Simulation summary

Formula; Space group; Case; measured; Method; Result
monoclinic AgPS3; C2/m; -; a = 11.21, b = 6.998 Å (X-ray diffraction, on the paper's own axes); PBEsol; "a-axis lattice constant 11.12 Å; b 6.729 Å; lattice constant c 7.044 Å"
monoclinic PtSnTe4; P2/m; Bi-for-Sn substitution (Bi_{Sn}), substituted fraction x = 1/4; -; PBE+D3(BJ); "a-axis lattice constant 5.356 Å; b 4.146 Å; lattice constant c 7.368 Å; average distance from the impurity site to the 6 nearest atoms 3.068 Å; change in average atomic volume 1.119 %"
MgS; -; slab cut parallel to the (001) plane, thickness t ≈ 10 Å; -; PBEsol; "a-axis lattice constant 3.662 Å; mean distance to the closest neighbouring atom 2.547 Å; thickness d from the bottommost to the topmost atom 7.933 Å"
Co4SiGe3; R3; Ga substituting for Si, 1 in 4; -; PBE; "a-axis lattice constant 6.506 Å; lattice constant c 7.953 Å; average distance from the impurity site to the 13 nearest atoms 2.667 Å; change in average atomic volume 0.773 %"